Within DFT (PBEsol), the (100) surface of Ga2AsCl (Pmn21) (6.0 Å film) is found to have an electron affinity of 4.73 eV.
Within DFT (PBEsol), a (11-20)-oriented hexagonal tungsten trioxide surface (P6/mmm, No. 191) (8.6 Å thin film) is found to have an electron affinity of 6.25 eV. In the lab, WO3 (P21/c) shows an electron affinity of 6.4 eV.
Within DFT (LDA), a (11-20)-oriented trigonal Mg2AsI surface (P3m1, No. 156) (4.1 Å thin film) is found to have an electron affinity of 4.06 eV.
Within DFT (PBEsol), a (010)-oriented monoclinic Rb2CaHfSe4 surface (C2/m, No. 12) (4.0 Å thin film) is found to have an electron affinity of 2.58 eV.
The (110) surface of chalcopyrite CuInSe2 (I-42d) (6.1 Å film) was studied in DFT (PBEsol), where its electron affinity equals 4.53 eV. Measurements on CuInSe2 (chalcopyrite, I-42d) find an electron affinity of 4.58 eV (300 K).
Within PBE+D3, a (010)-oriented orthorhombic SnGeO4 surface (Cmmm, No. 65) (13.1 Å thin film) is found to have an electron affinity of 6.40 eV.
The (11-20) surface of Rb4PtPdC4 (P-3m1) (10.7 Å film) was studied in DFT (PBEsol), where its electron affinity equals 1.21 eV.
Within rSCAN, a (110)-oriented chalcopyrite beryllium silicon nitride surface (10.1 Å thin film) is found to have an electron affinity of 3.54 eV.
a (001)-oriented cubic nickel diphosphide surface (13.5 Å thin film) was studied in DFT (r2SCAN), where its electron affinity equals 4.97 eV.
Within PW91, the (010) face of orthorhombic gold(III) oxide (Au2O3) (Fdd2, No. 43) (9.7 Å thin film) is found to have an electron affinity of 6.32 eV.
The (001) surface of CsSbO2 (C2/c) (7.1 Å film) was studied in BLYP+D3, where its electron affinity equals 1.56 eV.
Within DFT (r2SCAN), a (11-20)-oriented rhombohedral Al4AsSb3 surface (R3m, No. 160) (10.7 Å thin film) is found to have an electron affinity of 4.31 eV.
Within rev-vdW-DF2, a sheet of SnGeSe4 (P2/m) (1 layer) is found to have an electron affinity of 5.72 eV.
The (110) surface of HgTe (F-43m) (11.8 Å film) was studied in hybrid DFT (HSE06), where its electron affinity equals 4.46 eV. Experimentally, HgTe (F-43m) has an electron affinity of 5.5 eV.
a (11-20)-oriented hexagonal NaSnN surface (P63mc, No. 186) (10.0 Å thin film) was studied in DFT (LDA), where its electron affinity equals 2.91 eV.
A sheet of Hg3AsSe3SI (P63mc) (1 layer) was studied in PBE+D3(BJ) (remark: doubtful), where its electron affinity equals 3.91 eV.
Within HSE06@PBE, a two-dimensional (2D) nanosheet of rhombohedral molybdenum disulfide (number of layers: 2) (remark: doubtful: the step to a band edge, which was taken from another method's bands, may not hold here) is found to have an electron affinity of 3.87 eV. In the lab, MoS2 (P63/mmc) shows an electron affinity of 4 eV.
Within DFT (PBE), the (010) face of orthorhombic tantalum pentoxide (Ta2O5) (Cmmm, No. 65) (13.1 Å thin film) is found to have an electron affinity of 4.67 eV. Experimentally, Ta2O5 (phase not stated) has an electron affinity of 3.2 eV.
A two-dimensional (2D) nanosheet of orthorhombic germanium monosulfide (number of layers: 2) was studied in rev-vdW-DF2, where its electron affinity equals 3.71 eV. In experiments on GeS (Pnma), the electron affinity is 4.11 eV (photoemission ionisation energy minus band gap).
The (101) face of tetragonal bismuth oxytelluride (Bi2O2Te) (I4/mmm, No. 139) (11.5 Å thin film) was studied in DFT (r2SCAN), where its electron affinity equals 3.30 eV.
A sheet of InTe was studied in DFT (LDA), where its electron affinity equals 4.04 eV.
a (11-20)-oriented rhombohedral CuInSSe surface (R3m, No. 160) (8.0 Å thin film) was studied in DFT (PBE), where its electron affinity equals 4.43 eV.
Within PBE+D4, a two-dimensional (2D) nanosheet of rhombohedral InGaS2 (R3m, No. 160) (1 monolayer) (remark: doubtful) is found to have an electron affinity of 4.51 eV.
Within DFT (r2SCAN), a (100)-oriented tetragonal BVS4 surface (I-4, No. 82) (10.1 Å thin film) is found to have an electron affinity of 5.29 eV.
Within DFT (PBEsol), a two-dimensional (2D) nanosheet of InSbSe2Te (remark: doubtful) is found to have an electron affinity of 5.03 eV.
Within DFT (LDA), the (0001) surface of alpha-quartz GeO2 (P3121) (7.6 Å film) is found to have an electron affinity of 5.79 eV.
Within DFT (r2SCAN), a two-dimensional (2D) nanosheet of Hf3ZrSe6S2 is found to have an electron affinity of 5.08 eV.
Within optB86b-vdW, the (110) surface of zinc-blende GaN (F-43m) (6.4 Å film) is found to have an electron affinity of 4.39 eV. In experiments on GaN (wurtzite, P63mc), the electron affinity is 4.1 eV (298 K).
Within RPBE, the (11-20) surface of InAlAsBi (R3m) (6.7 Å film) is found to have an electron affinity of 4.15 eV.
a (11-20)-oriented trigonal Ga3P2Sb surface (P3m1, No. 156) (6.0 Å thin film) was studied in DFT (PBE), where its electron affinity equals 4.86 eV.
a (11-20)-oriented rhombohedral NaSbTe2 surface (R-3m, No. 166) (6.5 Å thin film) was studied in PBE0@PBE, where its electron affinity equals 3.75 eV.
Within DFT (PBEsol), a (11-20)-oriented trigonal GeSi3 surface (P3m1, No. 156) (7.7-Å-thick slab passivated with hydrogen) is found to have an electron affinity of 3.23 eV.